Formula; Symmetry; Case; lab value; Theory; Remark; Result
C14 ZrMn2; P63/mmc; -; -; DFT (PBE); -; total magnetic moment per atom 0.4 μB/atom
NaSrP; P-62m; +1% (0001) biaxial strain; -; RPBE; -; volume per atom 27 Å^3/atom
TaSi2CGe2; P3m1; -; -; PET-OMAD-S (machine-learned potential); -; lowest optical phonon frequency at Γ (imaginary shown as negative) 19.77 1/cm
V2CoIrSi8; R3m; -; -; DFT (PBEsol); -; volume per atom 14 Å^3/atom
ZrGeO₄; Cmmm; -; -; r2SCAN meta-GGA; -; lowest optical phonon frequency at Γ (imaginary shown as negative) 129.7 1/cm
Si₂CGe; Pmm2; -; -; r2SCAN meta-GGA; -; calculated Eg 0.0 eV
SrPbNb₂O₆; I-42m; -; -; MACE-MPA-0 (machine-learned potential); -; lowest optical phonon frequency at Γ (imaginary shown as negative) -43.50 1/cm
Ba₂AgSb; Fm-3m; -; -; r2SCAN meta-GGA; -; volume per atom 36 Å^3/atom
SiMoN₂F₄; Amm2; -; -; PBE+D3(BJ); -; "crystallographic density Dx 3.260 g/cm3; average nearest-neighbor distance ⟨dNN⟩ 1.709 Å; lattice parameter a 5.641 Å; unit-cell parameter b 8.266 Å; unit-cell edge length c 4.983 Å; mean Si-site bond distance (CN = 4) 1.655 Å"
Sc2PBr; P4/mmm; at 8 GPa; -; DFT (PBE); -; "density of states within about 0.2 eV of the Fermi energy 1.136 states/eV per atom; mean Fermi velocity ⟨vF⟩ 2.793 10⁵ m/s"
BN; -; two-dimensional (2D) nanosheet; -; DFT (PBE); -; calculated minimum direct band gap 4.647 eV
Ge; I4/mmm; -; Ge (Fd-3m): volume = 22.63 Å³/atom (diffraction); DFT (PBEsol); -; volume per atom 24 Å^3/atom
spinel CdAl₂S₄; Fd-3m; -; CdAl2S4 (I-4): volume = 22.82 Å³/atom (diffraction); PET-MAD-S 1.6+D3(BJ) (machine-learned potential); -; volume per atom 19 Å^3/atom
Sn₄Ge₄Te₉S₃; P1; -; -; rVV10; -; calculated minimum direct band gap 0.418 eV
P; -; two-dimensional (2D) nanosheet, uniaxial strain of +0.8% parallel to the shortest primitive vector; -; PET-OMat-S (machine-learned potential); -; "elastic strain energy 0.627 meV/atom; 2D uniaxial stress σ (positive in tension) 0.667 N/m"
MnFeCo; I4mm; ε = +2% along [100], all other strain components zero; -; DFT (PBEsol); -; total magnetic moment per atom 2.2 μB/atom
CaCu5-type LaCu₅; P6/mmm; -; -; r2SCAN meta-GGA; -; volume per atom 16 Å^3/atom
HfSnSSe₃; P3m1; (0001)-plane biaxial strain: +2%, cell clamped out of plane; -; TPSS; -; conduction-band effective mass 0.43 m0
TaNbO₅; Pmn2₁; +3% (001) biaxial strain; -; DFT (PBEsol); -; volume per atom 14 Å^3/atom
CuCo2InO4; C2/m; +2% biaxial strain in the (001) plane; -; PET-OMat-S (machine-learned potential); -; "elastic strain energy 7.986 meV/atom; average of the two in-plane principal stresses (tension taken as positive) 5.751 GPa"
GaAlSe₃; Cm; -; -; DFT (PBEsol); -; heat of formation -0.6 eV/atom
Pb2SeTe; R-3m; at 1 GPa; -; GFN1-xTB (tight binding); without LO-TO splitting; highest phonon wavenumber at q = 0 (without LO–TO splitting) 170 1/cm
CdZnSSe; Pmm2; same cell size and shape as PbZnSSe; Cd0.5Zn0.5S0.5Se0.5 (wurtzite, P63mc): band gap = 2.43 eV (film, 300 K, optical transmission); DFT (PBE); -; calculated Eg 0.3 eV
monoclinic BaBiO3; C2/m; -; volume = 16.42 Å³/atom (diffraction); SevenNet-l3i5 (machine-learned potential); -; volume per atom 17 Å^3/atom
ScAlP2; P3m1; at 4 GPa; -; PET-OMat-S (machine-learned potential); -; volume per atom 22 Å^3/atom
Sc₃GaAl₂N₆; Amm2; -2.4% (100) biaxial strain; -; r2SCAN meta-GGA; -; "longest Sc bond length in the first coordination shell 2.260 Å; strain perpendicular to the (100) plane 1.909 %"
AsBiO4; Cmcm; -; -; DFT (PBE); -; calculated minimum direct band gap 2.284 eV
V₂SnSiH₂; Pmm2; same cell size and shape as V₂SnGeH₂; -; DFT (PBEsol); -; density of states within about 0.2 eV of the Fermi energy 0.506 states/eV per atom
Heusler TaRu₂Al; Fm-3m; -; -; PET-MAD-S 1.6 (machine-learned potential); -; "modulus of rigidity (Hill average) 120.5 GPa; polycrystalline Young's modulus (Hill) 305.3 GPa; C11 404.8 GPa; C12 124.9 GPa; C44 109.0 GPa; Voigt-Reuss-Hill Poisson ratio ν_VRH 0.267"
HfSiC2; P3m1; -; -; MACE-MPA-0 (machine-learned potential); without LO-TO splitting; highest phonon wavenumber at q = 0 (without LO–TO splitting) 746 1/cm
MgCdZn2O4; P3m1; +1.5% uniaxial strain along [11-20]; -; DFT (PBEsol); -; avg. transverse strain εT -0.549 %
Sn₃CdO₄; Cm; same cell size and shape as Sn₃GeO₄; -; rev-vdW-DF2; -; calculated Eg 0.6 eV